rVV10 run on S [P3_221] (remark: doubtful: it relaxed to a cell whose proportions differ from the given one's by over 8%) finished: frequency of the lowest Γ-point optical mode (negative values denote imaginary frequencies) = 19.64 cm^-1
PBEsol run on Ba2WO5 [Pnma], +2.4% [100] uniaxial strain finished: frequency of the lowest Γ-point optical mode (negative values denote imaginary frequencies) = 32.85 cm^-1, relative permittivity εr (electronic contribution, averaged over directions) = 4.595, static refractive index n(0) averaged over directions = 2.144
PBEsol run on Sr2FeCuO6 [R-3] finished: net magnetization = 0.3 μB/atom
PBEsol run on HfAu4Ag [C2/m] finished: unit-cell parameter a = 4.915 angstrom, cell length b = 8.649 angstrom, length of lattice vector c = 4.955 angstrom, calculated density = 16.94 g/cc, mean nearest-neighbour distance = 2.844 angstrom
GW (G₀W₀@r²SCAN) run on GaAl3N4 [P-43m], under biaxial strain of +1.5% in the (001) plane, other dimensions fixed finished: calculated direct band gap = 4.886 eV [experiment: Al0.75Ga0.25N (alloy, wurtzite, P63mc): band gap = 5.25 eV (film, 300 K, deep-UV photoluminescence)]
PBEsol run on BaIrAsO6 [P312] finished: net magnetization = 0.2 μB/atom
PBEsol run on Ti2AgAl3 [P3m1] (remark: without LO-TO splitting) finished: highest Γ-point phonon frequency = 329 cm^-1
PBEsol+D3(BJ) run on MgHgS2 [Cm] finished: directional harmonic mean hole mass ⟨1/mh*⟩⁻¹ = 0.392 m0
r²SCAN+SOC run on zinc blende GaAs finished: average volume per atom = 23 Å³/atom [experiment: volume = 22.59 Å³/atom (diffraction)]
rev-vdW-DF2 run on RhZnSn [F-43m] finished: formation energy per atom = -0.3 eV per atom
HSE06 run on Ba2NiHg [R3m] (remark: without LO-TO splitting) finished: highest Γ-point phonon frequency = 121 cm^-1
LDA run on SrSnO3 [Cmcm], -1.6% [100] uniaxial strain finished: calculated Eg = 2.4 eV [experiment: unstrained SrSnO3 (Pnma): band gap = 3.93 eV]
HSE12s run on Sr2GaO4 [I4/mmm] (remark: without LO-TO splitting) finished: highest Γ-point phonon frequency = 607 cm^-1
GAM run on SrCa2S3 [P-3m1] finished: Debye temperature from elastic constants = 396.2 K
LDA run on Mg2LaPt2 [I4/mmm] finished: electronic DOS in a window of about ±0.2 eV centered on the Fermi energy = 0.448 states/eV per atom
HISS run on B19 MoRh, +1.2% [010] uniaxial strain (remark: without LO-TO splitting) finished: highest Γ-point phonon frequency = 230 cm^-1